DFT results

PBEsol+D3 run on monoclinic C2H6Cl2SO in P21, at 6 GPa finished: computed E_gap = 2.4 eV
revTPSS run on tetragonal Al6CaPd in P4/mmm finished: formation energy = -0.3 eV/atom
MACE-MPA-0 (machine-learned potential) run on hexagonal As2CuEu2Ni in P-6m2 (remark: without LO-TO splitting) finished: ω_max(Γ) = 225 cm⁻¹
r2SCAN meta-GGA run on hexagonal CCr2N in P-6m2 finished: volume per atom = 8 A^3/atom
r²SCAN+D3(BJ) run on triclinic C11H15CuCl2N2O2 in P1, at 2 GPa (remark: without LO-TO splitting) finished: ω_max(Γ) = 3517 cm⁻¹
PET-OMat-S (machine-learned potential) run on trigonal BaMn4O8Sr in P-31m finished: wavenumber of the lowest-lying optical phonon at the Brillouin zone centre (negative if imaginary) = -266.5 cm⁻¹
MS1 run on Sr3B2O6 in R-3c finished: volume per atom = 14 A^3/atom [experimental value: volume = 13.48 Å³/atom (diffraction)]
r2SCAN meta-GGA run on Pd2CuSn in P4/mmm, at 6 GPa finished: unit-cell parameter a = 3.962 Å, c-axis lattice parameter = 3.777 Å, volumetric mass density = 11.07 g/cm^3, mean distance to the closest neighbouring atom = 2.737 Å, minimum distance from Pd to its nearest neighbors = 2.737 Å, longest center-to-vertex distance in the Pd coordination polyhedron = 2.802 Å [experimental value: Pd2CuSn (cabriite, Pmmm) at ambient pressure: density = 10.7 g/cm³ (calculated from measured cell, X-ray)]
r2SCAN meta-GGA run on tetragonal CoPd5Pt2 in I4/mmm, no spin finished: unit-cell parameter a = 3.882 Å, c-axis lattice parameter = 15.38 Å, volumetric mass density = 14.06 g/cm^3, mean distance to the closest neighbouring atom = 2.693 Å
PBEsol+SOC run on Cd3SnPb2As3Sb3 in Cm finished: density of states within about 0.4 eV of the Fermi energy = 0.178 states/eV per atom
r2SCAN meta-GGA run on Fe5Co6Ga in Cmmm (remark: without LO-TO splitting) finished: ω_max(Γ) = 307 cm⁻¹
r²SCAN+rVV10 run on rhombohedral GaIn3O8Sr2 in R-3m finished: formation energy = -2.2 eV/atom